| Compound | Space group | System | experiment | Method | Average volume per atom [Å³ per atom] |
|---|---|---|---|---|---|
| trigonal HfZrTiN3 | P3m1 | -0.75% biaxial strain in the (0001) plane | - | PET-OMat-S (machine-learned potential) | 11.1 |
| HfO2 | Pca21 | at 10 GPa | HfO2 (P21/c) at ambient pressure: volume 11.53 Å³/atom (diffraction) | MACE-MPA-0 (machine-learned potential) | 10.8 |
| orthorhombic BaMgHfZrO6 | Pmmm | - | - | GGA-PBEsol | 13.9 |
| D023 HfAl3 | - | - | - | PET-OMat-S (machine-learned potential) | 17.2 |